Computed values

Formula  Space group  Case  experiment  Method  Remark  Result
HfPdCuIn  F-43m  +4.5% biaxial strain parallel to (110), zero out-of-plane strain  -  SevenNet-l3i5 (machine-learned potential)  without LO-TO splitting  highest Γ-point phonon frequency 143 cm^-1
Sc2Pd2Zn  Immm  at the lattice parameters of Sc2Ni2Zn  -  r2SCAN  -  room-temperature resistivity 23 μΩ·cm
Ba2H3Cl  P-3m1  -  -  mBEEF  -  enthalpy of formation -1.2 eV atom⁻¹
Si3C  P-4m2  -  -  PBEsol  -  volume 15 Å3/atom
In2SnTeO8  Cmmm  -  -  HSE06  -  enthalpy of formation -1.4 eV atom⁻¹
Ir2CuZn5  I4/mmm  -  -  r2SCAN  -  volume 13 Å3/atom
Ta6Cr2MoCo3  Immm  -  -  r2SCAN  -  magnetic moment 0.3 μ_B/atom
LaHf2Zn  P4/mmm  -  -  optB88-vdW  doubtful: it includes the strain energy of another functional's geometry  enthalpy of formation 0.0 eV atom⁻¹
Hg5S3Te2  I-4m2  -  -  PET-MAD-S 1.6 (machine-learned potential)  -  volume 30 Å3/atom
Cs2Hg3Pb2S8  P-1  -  -  LDA (VWN)  -  electron band mass 0.40 m_e
BaZn2Bi2  Fmmm  -  -  OFR2  -  density of states within about 0.4 eV of the Fermi energy 0.275 states/eV per atom
In2GaAl2Sb5  R3m  -  -  PET-OMat-S (machine-learned potential)  -  Voigt–Reuss–Hill shear modulus 22.52 GPa; Young's modulus (Voigt–Reuss–Hill average) 57.31 GPa; second-order elastic constant C11 75.49 GPa; second-order elastic constant C12 27.51 GPa; second-order elastic constant C13 22.09 GPa; second-order elastic constant C33 83.25 GPa
LaScSi  I4/mmm  -  -  HSE06  -  density of states within about 0.2 eV of the Fermi energy 0.780 states/eV per atom
NbRhSn  F-43m  +1.5% axial strain along [111] at fixed cross-section  -  WC  -  computed lowest direct band-gap energy E_dir 0.814 eV
NaLuO2  P63/mmc  at 6 GPa  -  WC  -  computed E_gap 3.7 eV
Pt2CuAl3  P4/mmm  -  -  r2SCAN+SOC  -  volume 14 Å3/atom
NaLiSc2Se4  I-4  -  -  r2SCAN  doubtful  hole effective mass (harmonic mean over directions) 3.020 m_e
RuPdZnGa  F-43m  -  -  r2SCAN+rVV10  -  enthalpy of formation -0.4 eV atom⁻¹
InGa3Sb3As  Pm  -  -  r2SCAN  doubtful: the gap is so narrow that the bands may be inverted  electron band mass 0.03 m_e
Nb3MoCN2  Imm2  -  -  PBEsol  -  room-temperature resistivity 31 μΩ·cm
Li4ZrS4  I-42m  -  -  PBEsol+SOC  -  lowest zone-center optical phonon frequency (negative if imaginary) 113.2 cm^-1
Sr2AuO4  I4/mmm  -  -  PBEsol  -  density of states within about 0.2 eV of the Fermi energy 0.078 states/eV per atom; Voigt–Reuss–Hill shear modulus 55.57 GPa; Young's modulus (Voigt–Reuss–Hill average) 144.8 GPa; second-order elastic constant C11 230.4 GPa; second-order elastic constant C12 63.08 GPa; second-order elastic constant C13 62.87 GPa
wolframite-type MgWO4  P2/c  -2% biaxial strain in the (001) plane  unstrained MgWO4 (wolframite, monoclinic, P2/c): band gap = 4.06 eV  r2SCANh  -  computed lowest direct band-gap energy E_dir 4.847 eV
Hf2Co  P-3m1  -  -  LDA  -  density of states within about 0.2 eV of the Fermi energy 1.194 states/eV per atom